Ca3Sr2Ba in P4/mmm, tetragonal
functional: HSE12s
density of states within about 0.4 eV of the Fermi level: 1.283 states/eV per atom

A15 AuTa3, uniaxially strained by +1% along [001]
functional: DFT-PBEsol
remark: without LO-TO splitting
highest zone-center phonon: 208 cm⁻¹

In2Al2PAsSb2 in Cm, monoclinic
functional: DFT-r2SCAN
volume: 28 Å³ per atom

Zn3SSeTe in Cm
functional: DFT-HSE06
remark: doubtful
hole mass (harmonic mean over directions): 0.310 m_e

RbTlSe in R3m
functional: revTPSS
hole mass (harmonic mean over directions): 0.922 m_e

wurtzite aluminium antimonide in P63mc, hexagonal, under biaxial strain of -2.25% in the (0001) plane
functional: PET-MAD-S 1.6 (machine-learned potential)
energy relative to the unstrained cell: 11.20 meV/atom
mean in-plane stress, positive in tension: -2.759 GPa

CrB-type tantalum monoboride, +1.5% strain along [001], no Poisson relaxation
functional: DFT-HSE06
remark: without LO-TO splitting
highest zone-center phonon: 586 cm⁻¹

PbCdTe2 in R3m, rhombohedral
functional: DFT-PBEsol
volume: 39 Å³ per atom

Al2Cu2Pd2TiTa in P-4m2, tetragonal
functional: SCAN
density of states within about 0.2 eV of the Fermi level: 0.252 states/eV per atom

Al3CuNbTa in R3m, rhombohedral, uniaxially strained by +1% along [1-100]
functional: DFT-PBEsol
energy relative to the unstrained cell: 1.315 meV/atom
uniaxial stress, positive in tension: 2.854 GPa

CdHg2S2Se in R3m
functional: DFT-r2SCAN
density: 6.740 g/cm³
mean distance to the nearest neighbour: 2.575 Å
lattice constant a: 4.243 Å
lattice constant c: 31.13 Å
mean distance from the Hg site to its 4 nearest neighbours: 2.592 Å

ScCu2Au2Sn in Imm2
functional: PET-MAD-S 1.6 (machine-learned potential)
highest zone-centre vibration of the computed cell: 267.5 cm⁻¹

NaSbTe2 in C2/m, monoclinic
functional: DFT-PBEsol
remark: doubtful: it relaxed to a cell whose proportions differ from the given one's by over 8%
static dielectric constant: 49

In5N2P2As in R3m, +1.6% biaxial strain in the (0001) plane
functional: PET-MAD-S 1.6 (machine-learned potential)
volume: 22 Å³ per atom

B5As2Sb3 in Imm2, orthorhombic
functional: DFT-PBEsol
remark: without LO-TO splitting
highest zone-center phonon: 663 cm⁻¹

lutetium orthoaluminate (LuAlO3) in R3c, rhombohedral
functional: DFT-PBEsol
remark: doubtful: two programs disagree under PBEsol
mean lattice thermal conductivity at 300 K: 7.663 W/(m K)
lattice thermal conductivity across the c axis at 300 K: 7.132 W/(m K)
lattice thermal conductivity along the c axis at 300 K: 8.726 W/(m K)
mean lattice thermal conductivity at 300 K with a single isotope of each element: 7.666 W/(m K)
measured: LuAlO3 (perovskite, Pnma): thermal conductivity = 11 W/(m K) (single crystal, 298 K, undoped, approximate average of literature data), thermal conductivity = 11 W/(m K) (298 K, undoped, average of literature values)

Li5NBr2 in Immm, orthorhombic, under +1.12% shear between [010] and [100]
functional: DFT-HSE06
theoretical smallest direct gap: 3.534 eV
energy relative to the unstrained cell: 0.152 meV/atom
shear stress: 0.256 GPa

Al2AuNb in P4/mmm, tetragonal, under biaxial strain of +1% in the (100) plane
functional: optB88-vdW
volume: 17 Å³ per atom

AlZn2 in C2/m, monoclinic, in the Au2Al lattice
functional: DFT-r2SCAN
mean distance to the nearest neighbour: 2.731 Å
mean distance from the Zn site to its 12 nearest neighbours: 2.927 Å

SnMgS2 in P3m1, trigonal
functional: SevenNet-l3i5 (machine-learned potential)
formation energy: -0.8 eV per atom

Au4SrBaO4 in I-4m2, tetragonal
functional: DFT-PBEsol
theoretical band gap: 1.4 eV

Mg2Cd2HgTe5 in Imm2, +1.6% biaxial strain in the (100) plane, other dimensions held
functional: PBEsol+D3
theoretical smallest direct gap: 0.787 eV

D019 Fe3Ga in P63/mmc, -0.8% uniaxial strain along [0001]
functional: DFT-HSE06
remark: doubtful
lowest optical phonon at the zone centre (negative if imaginary): 87.19 cm⁻¹

cerium oxytelluride (Ce2O2Te) in P-3m1, trigonal
functional: DFT (LDA)
remark: doubtful: it includes the strain energy of another functional's geometry
formation energy: -2.9 eV per atom

Hf2BTe in R-3m, rhombohedral
functional: PET-OMat-S (machine-learned potential)
shear modulus (Hill average): 80.86 GPa
Young's modulus (Hill average): 198.5 GPa
elastic constant C11: 225.2 GPa
elastic constant C12: 64.92 GPa
elastic constant C13: 69.01 GPa
elastic constant C33: 235.4 GPa

B2 PdCu in Pm-3m
functional: DFT (LDA)
formation energy: -0.1 eV per atom
measured: formation enthalpy = -25.3 kJ/mol, or -0.131 eV/atom

nickel monogermanide (NiGe) in P213, cubic
functional: DFT-r2SCAN
remark: without LO-TO splitting
highest zone-center phonon: 245 cm⁻¹

HfRbCsBr6 in I-4, tetragonal
functional: TM
remark: doubtful
electron effective mass: 1.40 electron masses

Ba3Sb2O8 in R-3m, -1.2% biaxial strain in the (0001) plane
functional: DFT-PBEsol
lowest optical phonon at the zone centre (negative if imaginary): -59.70 cm⁻¹

NaNbO2 in R3m
functional: PET-OMat-S (machine-learned potential)
remark: without LO-TO splitting
highest zone-center phonon: 606 cm⁻¹

AlZr6C in R-3, rhombohedral
functional: DFT-HSE06
theoretical band gap: 0.0 eV

GaInZnS4 in I-4, tetragonal, in the ZnInGaSe4 lattice
functional: DFT-r2SCAN
lowest optical phonon at the zone centre (negative if imaginary): 91.35 cm⁻¹
mean electronic relative permittivity: 5.319
long-wavelength refractive index (mean over directions): 2.306